DFT results

According to r2SCAN, GdRhSi3 (I4mm) has a cell volume per atom of 17.0 A^3/atom. According to r2SCAN, NiCu (P-6m2) has a cell volume per atom of 10.9 A^3/atom. According to r2SCAN, NbRh6Pt2 (C2/m) has a cell volume per atom of 14.4 A^3/atom. According to r2SCAN, BaFe2Al3 (Cmcm) has a cell volume per atom of 19.5 A^3/atom. According to r2SCAN+rVV10, Ca5Bi3F (I4/mcm) has a cell volume per atom of 28.6 A^3/atom. According to r2SCAN, Na2CoMn2S6 (C2/m) has a cell volume per atom of 18.6 A^3/atom. According to r2SCAN+U, nickel nitrate (Ni(NO3)2) (Pa-3) has a cell volume per atom of 11.3 A^3/atom. As measured, it has a volume of 10.85 Å³/atom (diffraction). At the r2SCAN+U level, Ac2CoPuO8 (P-1) shows a cell volume per atom of 15.2 A^3/atom. At the r2SCAN level, Y4Ni3C5 (C2/m) shows a cell volume per atom of 14.6 A^3/atom. At the r2SCAN+U level, Ba4La2Cu2O9 (P-4n2) shows a cell volume per atom of 16.7 A^3/atom. At the r2SCAN level, Mg4RhPd2 (Cmmm) shows a cell volume per atom of 17.4 A^3/atom. According to r2SCAN, LaPt2In2 (I4/mmm) has a cell volume per atom of 22.6 A^3/atom. According to r2SCAN, ordered Ba0.5Sr0.5Mg (P4/mmm) has a cell volume per atom of 39.4 A^3/atom. According to r2SCAN, IrS2Br (R-3m) has a cell volume per atom of 20.6 A^3/atom. At the r2SCAN level, Sc6Rh2Ag (Immm) shows a cell volume per atom of 20.7 A^3/atom. At the r2SCAN level, HfPd6Sn (P4/mmm) shows a cell volume per atom of 15.9 A^3/atom. At the r2SCAN level, Sc6MgRu5 (Immm) shows a cell volume per atom of 17.0 A^3/atom. At the r2SCAN+rVV10 level, In4Sn3Bi2 (C2/m) shows a cell volume per atom of 28.5 A^3/atom. According to r2SCAN, beta-calcium metaphosphate has a cell volume per atom of 12.8 A^3/atom. Measurements on it find a volume of 12.71 Å³/atom (diffraction). According to r2SCAN+U, Zn2CoF6 (C2/c) has a cell volume per atom of 11.5 A^3/atom. According to r2SCAN, Y3CuAl5 (P-62m) has a cell volume per atom of 20.3 A^3/atom. According to r2SCAN, Au2Zn (Cmcm) has a cell volume per atom of 16.3 A^3/atom. According to r2SCAN, YPd4ZnAl2 (R-3m) has a cell volume per atom of 16.6 A^3/atom. According to r2SCAN, SrPdV2O8 (P-3m1) has a cell volume per atom of 14.7 A^3/atom. According to r2SCAN, ordered Hf0.75Zr0.25Ru (Pmmm) has a cell volume per atom of 17.0 A^3/atom. According to r2SCAN+U, Bi2CoTiO6 (Pm) has a cell volume per atom of 13.9 A^3/atom. According to r2SCAN, TiRh2Zn (P4/mmm) has a cell volume per atom of 13.9 A^3/atom. At the r2SCAN+rVV10 level, Cs2LiCeAt6 (Fm-3m) shows a cell volume per atom of 47.2 A^3/atom. At the r2SCAN level, La3RhPd (P2_1/c) shows a cell volume per atom of 28.5 A^3/atom. At the r2SCAN+rVV10 level, gallium(III) telluride (Ga2Te3) (Cm) shows a cell volume per atom of 31.2 A^3/atom. According to r2SCAN, Sc4Mg3Pt (P4/mmm) has a cell volume per atom of 21.6 A^3/atom. According to r2SCAN+rVV10, Ba3Bi2Te2S4 (R-3m) has a cell volume per atom of 32.3 A^3/atom.